Compound  Symmetry  System  Theory  Result  observed
AgInTe2  I-42d  -  DFT-r2SCAN  mean atomic volume 34.1 Å³/atom  volume = 33.02 Å³/atom (diffraction)
(100) Rh<sub>6</sub>CuIn<sub>5</sub> surface  #65  -  DFT-r2SCAN  surface energy γ 1.49 J m-2  -
OsSbSe  #14  -  DFT-r2SCAN  theoretical E<sub>g</sub> 1.24 eV  -
Zn3V2O8  Cmce  ion: H, by: interstitial, directions: 1  a search for hops corrected in HSE06 (with a learned potential, which alone relaxed some or all structures)  hydrogen interstitial migration energy along the most favorable pathway (HSE06) 0.42 eV  -
alpha-Ti  P63/mmc  (11-22) surface  r2SCAN+rVV10  work function φ 3.76 eV  Ti (hcp, P63/mmc): work function = 4.33 eV
(114) Ca<sub>8</sub>Ti<sub>7</sub>GeO<sub>24</sub> surface  #87  -  DFT-r2SCAN  surface energy γ 1.26 J m-2  -
Pd6Ag3Ge  P21/m  (31-1) surface  DFT-r2SCAN  work function φ 4.80 eV  -
NbMn<sub>2</sub>Ni<sub>9</sub>  #123  -  DFT-r2SCAN  modulus of rigidity (G) 95 GPa; tensile modulus 245 GPa  -
K4HfS4  P42/nmc  -  r2SCAN+rVV10  net spin moment 0.00 μB/atom  -
AuCa3N  No. 62  (001) face  DFT-r2SCAN  surface energy γ 0.77 J m-2  -
Ba<sub>2</sub>SrMoO<sub>6</sub>  #14  -  DFT-HSE06  theoretical direct band gap 3.69 eV; theoretical band-gap energy (incl. SOC) 3.60 eV  -
(001) LiLaSb surface  #129  -  RPBE  energy of carbon adsorption with the revised Perdew–Burke–Ernzerhof (RPBE) functional 3.16 eV  -